Computed values

We ran DFT (PBE) on Ti3Sb in Cmcm, #63 and found that its average volume per atom is 17.8 Å³ per atom. Measurements on Ti3Sb (Pm-3n) find a volume of 17.76 Å³/atom (diffraction).
We ran DFT (r2SCAN) on Pd2LaO4 in I41/a, #88 and found that its formation enthalpy is -1.77 eV/atom.
We ran DFT (r2SCAN) on Ga4ZnCoLu in Pmm2, #25 and found that its formation enthalpy is -0.40 eV/atom.
When potassium triniobate (KNb3O8) in Pm-3m, #221 is calculated with DFT (r2SCAN), the net magnetization is 0.00 Bohr magnetons per atom.
When PtOs2Re2 in P63/mmc, #194 is calculated with DFT (r2SCAN), the rigidity modulus is 197 GPa and the modulus of elasticity in tension is 504 GPa.
When FeRb2Cl6 in I4/mmm, #139 is calculated with DFT (PBE), the maximum atomic magnetic moment μ_max is 3.22 Bohr magnetons, the magnetic polarization J is 0.18 T, the magnitude of the spin polarization at the Fermi level is 81 % and the energy of the lowest non-ferromagnetic order relative to the ferromagnetic state is 10 meV per magnetic atom.
We ran HSE06 with spin-orbit coupling on AuRb2As in Cmcm, #63 and found that its energy gap E_g from HSE06 with spin-orbit interaction is 1.51 eV and its signed inversion gap at the HSE06 level (positive if normal, negative if inverted) is 1.51 eV.
We ran DFT (r2SCAN) on NbCu2YSr2O8 in P4/mmm, #123 and found that its net magnetization is 0.00 Bohr magnetons per atom.
We ran DFT (PBE) on Ga2Rh3Ce in P6/mmm, #191 and found that its formation enthalpy is -0.75 eV/atom.
When Na2BO3H in Pnma, #62 is calculated with DFT (r2SCAN), the ρ is 2.41 g/cm³, the energy relative to competing phases is -18 meV per atom and the cohesive energy of the solid is 4.78 eV/atom.
We ran r2SCAN+rVV10 on K2AgVSe4 in Fddd and found that its ρ is 4.10 g/cm³ and its cohesive energy of the solid is 3.58 eV/atom.
We ran DFT (r2SCAN) on Fe3Ca2As4 in Ibam, #72 and found that its maximum atomic magnetic moment μ_max is 2.78 Bohr magnetons, its magnetic polarization J is 0.15 T, its magnitude of the spin polarization at the Fermi level is 34 % and its energy of the lowest non-ferromagnetic order relative to the ferromagnetic state is -123 meV per magnetic atom.